Simulation summary

WNi3 (space group Pm-3n, no. 223) | GGA-PBEsol (remark: without LO-TO splitting) | highest-frequency Γ mode without LO–TO splitting: 422 1/cm
ordered W0.5Mo0.5S2 (space group Amm2, no. 38) | r2SCAN+D3(BJ) (remark: without LO-TO splitting) | highest-frequency Γ mode without LO–TO splitting: 460 1/cm
Fe3PdC (space group Pm-3m, no. 221) | GGA-PBEsol (remark: without LO-TO splitting) | highest-frequency Γ mode without LO–TO splitting: 640 1/cm
PbZn3TeSSe2 (space group Cm, no. 8) | GGA-PBEsol (remark: without LO-TO splitting) | highest-frequency Γ mode without LO–TO splitting: 276 1/cm
Mg2Si2PSb3 (space group C2, no. 5) | HSE (remark: without LO-TO splitting) | highest-frequency Γ mode without LO–TO splitting: 445 1/cm
TaPt3 (space group Pm-3m, no. 221) | rev-vdW-DF2 (remark: without LO-TO splitting) | highest-frequency Γ mode without LO–TO splitting: 160 1/cm
LaY2LuO6 (space group P3m1, no. 156) | r²SCAN (remark: without LO-TO splitting) | highest-frequency Γ mode without LO–TO splitting: 555 1/cm
ordered MgSe0.5Te0.5 (space group R3m, no. 160), under biaxial strain of -1.2% in the (0001) plane | r²SCAN (remark: without LO-TO splitting) | highest-frequency Γ mode without LO–TO splitting: 309 1/cm
Ti2NbAl5 (space group Pmm2, no. 25) | MACE-MPA-0 (machine-learned potential) (remark: without LO-TO splitting) | highest-frequency Γ mode without LO–TO splitting: 351 1/cm
TiAl (space group Fd-3m) | SevenNet-0 (machine-learned potential) (remark: without LO-TO splitting) | highest-frequency Γ mode without LO–TO splitting: 237 1/cm
Ag2ZnGeTe4 (space group I-4, no. 82), shear strain of +1.2% between the [100] and [001] directions | r²SCAN (remark: without LO-TO splitting) | highest-frequency Γ mode without LO–TO splitting: 214 1/cm
In2Te (space group R-3m, no. 166), at a pressure of 2 GPa | r²SCAN (remark: without LO-TO splitting) | highest-frequency Γ mode without LO–TO splitting: 133 1/cm
NaSrSeCl (space group R3m, no. 160) | GGA-PBEsol (remark: without LO-TO splitting) | highest-frequency Γ mode without LO–TO splitting: 183 1/cm
ScZn2 (space group P6/mmm, no. 191), under biaxial strain of -1% in the (0001) plane | r²SCAN (remark: without LO-TO splitting) | highest-frequency Γ mode without LO–TO splitting: 235 1/cm
1T-NbTe2 | LDA (remark: without LO-TO splitting) | highest-frequency Γ mode without LO–TO splitting: 260 1/cm; vs lab value: NbTe2 (monoclinic distorted 1T, C2/m): highest zone-centre phonon 254.1 cm⁻¹ (Raman spectroscopy)
SrSnBr6 (space group Fm-3m) | SevenNet-0 (machine-learned potential) (remark: without LO-TO splitting) | highest-frequency Γ mode without LO–TO splitting: 183 1/cm
Hf2RuRh (space group Fm-3m) | r²SCAN (remark: without LO-TO splitting) | highest-frequency Γ mode without LO–TO splitting: 168 1/cm
Mg2Cd2HgTe5 (space group R3m, no. 160) | PET-OMat-S (machine-learned potential) (remark: without LO-TO splitting) | highest-frequency Γ mode without LO–TO splitting: 261 1/cm
FeNbF6 (space group Fm-3m, no. 225), under biaxial strain of -1% in the (001) plane | r²SCAN (remark: doubtful: the run may have ended in a false, metastable or unconverged electronic or spin state; without LO-TO splitting) | highest-frequency Γ mode without LO–TO splitting: 581 1/cm
Pb2Cd2S3Se (space group R-3m), +1.2% shear strain between [1-100] and [0001] | GGA-PBEsol (remark: without LO-TO splitting) | highest-frequency Γ mode without LO–TO splitting: 243 1/cm
MgZrRu4 (space group F-43m, no. 216), under biaxial strain of +1% in the (001) plane | GGA-PBEsol (remark: without LO-TO splitting) | highest-frequency Γ mode without LO–TO splitting: 319 1/cm
CuAl2SeTe3 (space group P1, no. 1) | MACE-MPA-0 (machine-learned potential) (remark: without LO-TO splitting) | highest-frequency Γ mode without LO–TO splitting: 315 1/cm
TiAuZnSn (space group Pmmm, no. 47) | GGA-PBEsol (remark: without LO-TO splitting) | highest-frequency Γ mode without LO–TO splitting: 254 1/cm
K2CdBr2Cl2 (space group C2/m, no. 12), under biaxial strain of -1.5% in the (001) plane | HSE (remark: without LO-TO splitting) | highest-frequency Γ mode without LO–TO splitting: 227 1/cm